DFT results

| Crystal | Symmetry | Case | Method | Remark | Result | experimental value |
|---|---|---|---|---|---|---|
| CdZnIn4O8 | I-4m2 | - | DFT-r2SCAN | - | calculated widest gap in the density of states around EF 1.672 eV; calculated HOMO-LUMO energy gap ΔEHL 1.672 eV | - |
| alpha-cristobalite germanium oxide | - | - | DFT-PBEsol | - | mean atomic volume 14.7 A^3/atom | GeO2 (P42/mnm): volume 9.26 Å³/atom (diffraction) |
| BiSbTe3 | R3m | sheet, 2 layers | DFT-HSE06 | doubtful | ionization energy 5.10 eV | - |
| monoclinic MoAg | P21/m, No. 11 | (010) surface plane, 6.1 Å thick film | DFT-PBEsol | - | γ_surf 2.18 J m⁻² | - |